Simulation summary

According to MACE-MPA-0+D3(BJ) (machine-learned potential), C$_{4}$H$_{8}$I$_{4}$Sn in #114 (biaxially strained by +0.5% in the (110) plane) (remark: doubtful: it relaxed to a cell whose proportions differ from the given one's by over 8%) has an average volume per atom of 18.5 Å3/atom. Experimentally, unstrained C4H8I4Sn (P-421c) has a volume of 19.25 Å³/atom (298 K, diffraction).
According to HSE06+D3, Li$_{2}$TeCl$_{6}$ in #162 (uniaxially strained by +4.5% along [1$\bar{1}$00], zero transverse strain) has a mean NN distance of 2.542 Å, a shortest center-to-vertex distance in the Li coordination polyhedron of 2.546 Å and a longest Li–X distance (X = first-shell neighbor) of 2.652 Å.